compound & space group & system & observed & functional & remark & result \\
\hline
intermetallic MgInSnBi & - & slab cut parallel to the (110) plane, about 7 Å thick (on the ordered crystal's own axes), with Pb for the outermost In & - & HSE06 hybrid DFT & - & computed bandgap 0.00 eV \\
Tm & - & (001) film, about 8 Å thick, with La for the outermost Tm & - & DFT (PBEsol) & - & average nearest-neighbor distance ⟨dNN⟩ 3.477 Å; separation of the outermost nuclei along the surface normal 4.819 Å; dNN between a substituted site and the rest of the film 3.477 Å \\
intermetallic CoAuSn2 & P-3m1, no. 164 & Fe on the Co site (FeCo), 1 in 9 & - & r2SCAN meta-GGA & doubtful & net magnetic moment of the simulation cell (spin only) 1.764 Bohr magnetons \\
ZnSe (zinc selenide) & P42/mnm, no. 136 & P on the Se site (PSe), 1 in 16 & undoped ZnSe (cubic, F-43m): band gap = 2.67 eV (300 K) & HSE06 hybrid DFT & doubtful: the run may have ended in a false, metastable or unconverged electronic or spin state & computed maximum gap around the Fermi energy 2.354 eV \\
Ca2SnS4 (calcium tin sulfide) & Ama2, no. 40 & neutral S interstitial (S_i), 28-atom cell & - & HSE06 hybrid DFT & - & maximum host-atom displacement 0.956 Å \\
InCdBr3 (indium cadmium bromide) & Pnma, no. 62 & (010) facet, 8.1 Å film & - & HSE06 hybrid DFT & - & computed minimum vertical band gap 3.847 eV \\
chalcopyrite AgInS2 & I-42d, no. 122 & Se on the In site (SeIn), 1 in 8 & undoped AgInS2 (chalcopyrite, I-42d): band gap = 1.87 eV (300 K) & vdW-DF-cx & - & computed maximum gap around the Fermi energy 0.401 eV; computed E_gap (HOMO-LUMO) 0.000 eV \\
isoferroplatinum (FePt3) & - & - & ordered moment = 3.3 μB (for Fe, neutron diffraction) & v2-sregTM & not the ground state & electronic DOS in a window of about ±0.4 eV centered on the Fermi energy 0.982 states/eV per atom; DOS spin polarization near EF -37.12 %; largest atomic spin magnetic moment 3.280 Bohr magnetons \\